We ran rVV10 on InAl5N5As (No. 156) (lattice parameters set to GaAl5N5As values) and found that its theoretical band gap is 0.00 eV.
We ran DFT (PBE) on GaAs (gallium arsenide) (+0.75% isotropic strain within the (001) plane) and found that its energy relative to the unstrained cell is 0.854 meV/atom and its mean in-plane stress, positive in tension is 0.771 GPa.
In the lab, unstrained RbCl (Fm-3m) shows a band gap of 8.3 eV. We ran DFT (r2SCAN) on rock-salt rubidium chloride (No. 225) (lattice parameters set to KCl values) and found that its theoretical smallest direct gap is 6.134 eV.
Measurements on unstrained GeO2 (rutile, P42/mnm) find a band gap of 4.68 eV (10 K, optical absorption). We ran HSE06+D3(BJ) on tetragonal germanium dioxide (ε_[100] = -1%, uniaxial) and found that its theoretical smallest direct gap is 3.572 eV.